Simulation summary

CuPt-ordered Ga2PAs (R3m) (on the lattice of Al2PAs) was studied in DFT (PBEsol) (remark: without LO-TO splitting), where its highest optical phonon frequency at Γ equals 344 cm^-1.

TaRuCoAl (P4mm) (at 6 GPa) was studied in DFT (r2SCAN) (remark: without LO-TO splitting), where its highest optical phonon frequency at Γ equals 394 cm^-1.

tetragonal Au1 B1 S2 (I-42d, no. 122) was studied in MACE-MPA-0 (machine-learned potential) (remark: without LO-TO splitting), where its highest optical phonon frequency at Γ equals 471 cm^-1.

monoclinic Co1 O6 Ta2 (C2/m, no. 12) was studied in CHGNet 0.3.0 (machine-learned potential) (remark: without LO-TO splitting), where its highest optical phonon frequency at Γ equals 805 cm^-1.

Within SevenNet-l3i5+D3(BJ) (machine-learned potential), hexagonal Ba1 Cl2 (P-62m, no. 189) (-0.5% [11-20] uniaxial strain) (remark: without LO-TO splitting) is found to have a highest optical phonon frequency at Γ of 219 cm^-1.

Within PET-OMat-S (machine-learned potential), a 2D sheet of S2 Zr1 (remark: without LO-TO splitting) is found to have a highest optical phonon frequency at Γ of 335 cm^-1.

Within DFT (r2SCAN), tetragonal Co1 P2 Zr1 (P4/nmm, no. 129) (+3% [001] uniaxial strain) (remark: without LO-TO splitting) is found to have a highest optical phonon frequency at Γ of 389 cm^-1.

Within DFT (PBEsol), Al2NP (Cm) (remark: without LO-TO splitting) is found to have a highest optical phonon frequency at Γ of 637 cm^-1.

L10 AuCu was studied in DFT (r2SCAN) (remark: without LO-TO splitting), where its highest optical phonon frequency at Γ equals 191 cm^-1.

rhombohedral Ge1 Si1 (R-3m, no. 166) (biaxially strained by +2% in the (10-10) plane) was studied in PET-OMat-S (machine-learned potential) (remark: without LO-TO splitting), where its highest optical phonon frequency at Γ equals 462 cm^-1. As measured, Si0.5Ge0.5 (diamond-type random alloy, Fd-3m) has a highest zone-centre phonon of 490 cm⁻¹ (film, 300 K, Raman scattering).

Within DFT (PBEsol), delta′-NbN (P6_3/mmc, no. 194) (remark: without LO-TO splitting) is found to have a highest optical phonon frequency at Γ of 662 cm^-1.

Within SevenNet-0 (machine-learned potential), RbCdF3 (Pm-3m) (remark: without LO-TO splitting) is found to have a highest optical phonon frequency at Γ of 357 cm^-1.

Within PET-MAD-S 1.6+D3(BJ) (machine-learned potential), rhombohedral Ga1 In1 O4 Zn1 (R3m, no. 160) (remark: without LO-TO splitting) is found to have a highest optical phonon frequency at Γ of 653 cm^-1.

α-SnO (P4/nmm) (+1.2% biaxial strain in the (001) plane) was studied in optB88-vdW (remark: doubtful: the pseudopotential, basis or grid may have caused an error; without LO-TO splitting), where its highest optical phonon frequency at Γ equals 412 cm^-1.

Within DFT (LDA), hexagonal Nb1 Te2 (P6_3/mmc, no. 194) (remark: without LO-TO splitting) is found to have a highest optical phonon frequency at Γ of 264 cm^-1. As measured, Nb1 Te2 (monoclinic distorted 1T, C2/m) has a highest zone-centre phonon of 254.1 cm⁻¹ (Raman spectroscopy).

Within SevenNet-l3i5 (machine-learned potential), orthorhombic Al1 Cu6 Ge1 (Pmm2, no. 25) (remark: without LO-TO splitting) is found to have a highest optical phonon frequency at Γ of 281 cm^-1.

tetragonal As1 In4 P2 Sb1 (P-4m2, no. 115) (P = 6 GPa) was studied in PBE+D4 (remark: without LO-TO splitting), where its highest optical phonon frequency at Γ equals 338 cm^-1.

Within SevenNet-0 (machine-learned potential), tetragonal Au1 In3 (P4_2/mnm, no. 136) (remark: without LO-TO splitting) is found to have a highest optical phonon frequency at Γ of 149 cm^-1.

Within PET-OMat-S+D3(BJ) (machine-learned potential), trigonal Al1 As1 In1 Sb1 (P3m1, no. 156) (-0.5% [11-20] uniaxial strain) (remark: without LO-TO splitting) is found to have a highest optical phonon frequency at Γ of 299 cm^-1.

Within PET-OMat-S (machine-learned potential), trigonal Mo1 P2 V1 (P3m1, no. 156) (remark: without LO-TO splitting) is found to have a highest optical phonon frequency at Γ of 450 cm^-1.

tetragonal O6 Pb2 Sc1 Ta1 (P4/mmm, no. 123) (initialized in the P4/mmm phase) was studied in SevenNet-l3i5 (machine-learned potential) (remark: without LO-TO splitting), where its highest optical phonon frequency at Γ equals 728 cm^-1. In experiments on O6 Pb2 Sc1 Ta1 (Fm-3m), the highest zone-centre phonon is 823 cm⁻¹ (single crystal, Raman scattering).

Within PET-OMat-S+D3(BJ) (machine-learned potential), LuCuPI (P3m1) (remark: without LO-TO splitting) is found to have a highest optical phonon frequency at Γ of 383 cm^-1.

Within SevenNet-l3i5 (machine-learned potential), Fe2CoNi3B6 (Amm2) (remark: without LO-TO splitting) is found to have a highest optical phonon frequency at Γ of 673 cm^-1.

monoclinic Mg1 O6 Sn3 Zn2 (Pm, no. 6) was studied in MACE-MPA-0+D3(BJ) (machine-learned potential) (remark: without LO-TO splitting), where its highest optical phonon frequency at Γ equals 524 cm^-1.